rhombohedral LaCuSO [R3m]; SOGGA11-X; theoretical Eg (direct): 5.748 eV; vs observed: LaCuSO (P4/nmm): band gap = 3.1 eV
orthorhombic B₂NP [Pmn2₁]; PET-OMAD-S (machine-learned potential); lowest optical phonon frequency at Γ (imaginary shown as negative): 230.9 cm⁻¹
rhombohedral KLiTlSb (potassium lithium thallium antimonide) [R3m]; CAM-B3LYP; mean atomic volume: 33.0 A^3/atom
monoclinic CI₃F₃Si [C2/m]; LDA (remark: doubtful: it includes the strain energy of another functional's geometry); ΔHf: -1.23 eV per atom
orthorhombic NbS₂ (niobium sulfide) [Fmm2]; EV93; DOS near EF (about ±0.2 eV): 0.913 states/eV per atom; average Fermi velocity: 2.214 10⁵ m/s
monoclinic C₂₂F₁₄ [P2₁/c], -3% biaxial (010) strain at constant perpendicular cell length; HSE06+D3; theoretical Eg (direct): 1.071 eV; ΔE vs. the undeformed cell: 4.026 meV/atom; mean biaxial stress (tension positive): -1.589 GPa; vs observed: C22F14 (P21/c): band gap = 2.5 eV (film, 10 nm)
tetragonal ZrTiPt₂Si₂ (zirconium titanium platinum silicide) [P-4m2]; SevenNet-l3i5 (machine-learned potential); mean atomic volume: 18.3 A^3/atom
tetragonal NiAu₃In intermetallic [I4mm], at p = 5 GPa; LDA; DOS near EF (about ±0.2 eV): 0.535 states/eV per atom